trigonal MgCdMo2N4 (No. 164) was studied in PET-OMat-S (machine-learned potential) (remark: without LO-TO splitting), where its highest zone-center phonon equals 715 cm-1. Within PET-OMAD-S (machine-learned potential), rhombohedral Zn4S3Se (No. 160) is found to have a volume of 20.0 Å³/atom. Zn3SeTe2 (Imm2) was studied in PET-OMAD-S+D3(BJ) (machine-learned potential), where its formation energy equals -0.40 eV/atom. Within r²SCAN, orthorhombic MgCd2Zn2S5 (No. 44) is found to have a calculated band gap of 2.18 eV. trigonal AgGaS2 (No. 156) was studied in GGA-PBEsol, where its volume equals 18.4 Å³/atom. When AgGaS2 (I-42d) is measured, the volume is 21.15 Å³/atom (diffraction). Within PET-OMat-S (machine-learned potential), β-Si3N4 (No. 176) (+1% isotropic strain within the (0001) plane) is found to have an energy relative to the unstrained cell of 3.472 meV/atom and a mean in-plane stress, positive in tension of 5.176 GPa. hexagonal MgCdI2 (No. 194) was studied in GGA-PBEsol, where its formation energy equals -0.71 eV/atom. monoclinic Be2Zn2TeS3 (No. 6) was studied in GGA-PBEsol (remark: doubtful), where its hole mass (harmonic mean over directions) equals 0.432 m_e. Within rev-vdW-DF2, cubic PtAl7 (No. 225) (remark: doubtful: it includes the strain energy of another functional's geometry) is found to have a formation energy of -0.23 eV/atom. tetragonal FeCu5Pt2 (No. 139) was studied in GGA-PBEsol (remark: not the ground state), where its bulk modulus equals 200 GPa. tetragonal RbKMgH4 (No. 107) was studied in GGA-PBEsol (remark: without LO-TO splitting), where its highest zone-center phonon equals 1120 cm-1. monoclinic Cu2ZnSnSe3Te (No. 8) (-2.4% isotropic strain within the (001) plane) was studied in r²SCAN, where its longest distance from Zn to its first shell of neighbours equals 2.616 Å and its strain normal to the (001) plane equals 2.873 %.